Computed values

monoclinic Na<sub>2</sub>GeS<sub>3</sub> (space group P2<sub>1</sub>/c)
functional: r2SCAN+rVV10
calculated least direct gap: 3.04 eV

orthorhombic Ba<sub>3</sub>B<sub>2</sub>N<sub>4</sub> (space group P2<sub>1</sub>2<sub>1</sub>2<sub>1</sub>)
functional: HSE06 hybrid DFT
calculated least direct gap: 3.74 eV
calculated band gap with spin-orbit coupling: 3.55 eV

monoclinic DyTiO<sub>3</sub>Cl (space group C2/m)
functional: HSE06 hybrid DFT
remark: 4f levels left out
calculated least direct gap: 4.95 eV

cubic ordered Cd<sub>0.25</sub>Zn<sub>0.75</sub>Se (space group P-43m)
functional: HSE06 hybrid DFT
calculated least direct gap: 2.11 eV
expt.: Cd0.25Zn0.75Se (alloy, F-43m): band gap = 2.46 eV (film, 15 K, photoluminescence)